## rock-salt HfN (Fm-3m)
DFT-LDA results
Poisson's ratio (Voigt–Reuss–Hill average): 0.254
longitudinal sound velocity vl (polycrystalline): 6.148 km/s
isotropic aggregate VS: 3.533 km/s
Debye temperature derived from elastic moduli: 522.9 K
measured: Poisson's ratio 0.28 (sound velocity), Debye temperature 421 K (B1, calorimetric, computed per mole of metal atoms only, low-temperature specific heat)

## tetragonal YSc2InN4 (I-4m2), hafnium dopant on a scandium site (site 1 of 2), 1 in 8
PET-MAD-S 1.6 (machine-learned potential) results
ΔE_sub: -0.24 eV

## tetragonal Na5AuO2S (P4/mmm), silver dopant on a gold site, 1 in 4
DFT (PBE) results
calculated width of the largest electronic gap close to EF: 1.937 eV
calculated highest occupied to lowest unoccupied eigenvalue gap: 1.937 eV

## ZrNb2CN2 (C2/m), Hf substituting for Zr, 1 in 5
MS2 results
remark: doubtful: it includes the strain energy of another functional's geometry
ΔE_sub: -0.08 eV

## MgO
DFT (PBEsol) results
lattice parameter along the a axis: 4.210 Å
ρ: 3.588 g/cm3
nearest-neighbor distance averaged over all atoms: 2.105 Å
minimum atomic pair distance r_min: 2.105 Å
measured: a = 4.211 Å (periclase, powder, from sulfate calcined at 1200-1500 C, 30 nm crystallites), density 3.58 g/cm³ (periclase, 298 K)

## orthorhombic Li2CuO2 (Immm)
DFT-LDA results
magnetization M: 0.18 μB per atom
measured: saturation moment per atom 0.198 μB (single crystal, in a saturating field, 1.45 K, pulsed-field magnetization to 60 T)

## (100)-oriented orthorhombic IrNiSi2 surface (Pmn21), 7.0 Å film
DFT-LDA results
calculated energy band gap: 0.00 eV

## (10-10)-oriented rhombohedral TaAl surface (R-3m), 4.2 Å film
DFT (PBE) results
E_vac − EF: 4.03 eV

## VPtNi (Pmmm), neutral V vacancy (next to 2 Ni, 8 Pt and 2 V), 36-atom cell, from the pure elements
r2SCAN meta-GGA results
remark: doubtful: it includes the strain energy of another functional's geometry
energy of formation: 2.63 eV

## V2NbBC2 (P3m1)
RPBE results
density of states within about 0.4 eV of the Fermi energy: 0.521 states/eV per atom
energy of mixing ΔE_mix (reference states: V2NbC3 and V2NbB3, both in space group P-3m1): 17.67 meV atom⁻¹

## In2AlP2Sb (Imm2), (100) surface, 10.5 Å film
r2SCAN meta-GGA results
remark: doubtful: it includes the strain energy of another functional's geometry
surface energy σ: 0.61 J/m^2

## triclinic SiGe3N4O2 (P1)
DFT-LDA results
remark: doubtful: it includes the strain energy of another functional's geometry
heat of formation: -1.21 eV per atom

## (010)-oriented orthorhombic Ni2GeSi surface (Pmc21), 5.8 Å film
DFT (PBEsol) results
E_vac − EF: 4.43 eV

## FeCl3, 2D form
DFT (PBEsol) results
remark: not the ground state
EA: 6.77 eV

## (010)-oriented orthorhombic GaAl2P2As surface (Imm2), 7.8 Å film
DFT-LDA results
remark: doubtful: it includes the strain energy of another functional's geometry
surface energy σ: 0.98 J/m^2

## (110)-oriented tetragonal MnFe2Co surface (P4mm), 5.9 Å film
MACE-MPA-0 (machine-learned potential) results
surface energy σ: 2.30 J/m^2